Simulation summary

At the DFT (PBE) level, ordered Zr0.75Hf0.25O2 (Amm2) shows a volume of 11 Å³/atom.
According to DFT (PBE), La2O2Se (lanthanum oxyselenide) (P-3m1) (-1% biaxial strain in the (0001) plane) has a volume of 21 Å³/atom. As measured, unstrained La2O2Se (P-3m1) has a volume of 20.44 Å³/atom (diffraction).